Er$_{4}$O$_{4}$S$_{3}$ (Amm2, no. 38) by r2SCAN, static, by perturbation theory => maximum co-polarised NLO coefficient d in the static limit 10.01 pm/V, powder average of the second-order non-linear coefficient d at zero frequency 5.69 pm/V
AuBaSb (P6$_{3}$/mmc, no. 194), gap: HSE06, wavelength: 365, period: 100, width: 30, height: 150 by PBEsol, with independent particles => film refractive index at 365 nm 2.51, k$_{film}$(365 nm) 1.98
K$_{6}$MgTe$_{4}$ (P6$_{3}$mc, no. 186) by r2SCAN+rVV10 => incompressibility 17 GPa
Al$_{2}$GaN$_{3}$ (Cm, no. 8) by HSE => computed band-gap energy 4.7 eV [lab value: Al2GaN3 (alloy, P63mc): band gap 4.87 eV (film, optical transmittance and reflectance)]
CaV4O9 (P4/n) by r2SCAN+U (remark: without scattering by spins) => a-axis lattice thermal conductivity κ$_{lat}$ at 300 K (r2SCAN+U, phonon BTE) 10.36 W/m-K, κ$_{lat}$,b (300 K, BTE, r²SCAN+U) 10.36 W/m-K, c-axis lattice thermal conductivity at 300 K from the Boltzmann transport equation with r2SCAN+U 4.39 W/m-K, maximum directional κ$_{L}$ at 300 K from the r2SCAN+U phonon Boltzmann transport equation 10.36 W/m-K, average lattice thermal conductivity of the isotopically pure crystal at 300 K (BTE, r2SCAN+U) 8.43 W/m-K
O$_{3}$Sr (Aea2, no. 41) by HSE => computed minimum vertical gap between the valence and conduction bands 4.46 eV
GaNb$_{3}$O$_{9}$ (Pmc2$_{1}$, no. 26), element: O by r²SCAN => mean O 1s core-level shift due to screening 1.23 eV
Cu$_{2}$MgSe$_{4}$Sn (I$\bar{4}$, no. 82) by r²SCAN => formation energy from the elements -0.6 eV per atom